First-principles data

Crystal; Case; Method; Calculated E_gap [eV]; expt.
cubic MgO2; -1% biaxial strain in the (001) plane; HSE06; 6.23; MgO2 (Pa-3): optical gap 4.41 eV (nanostructure, UV-Vis absorption)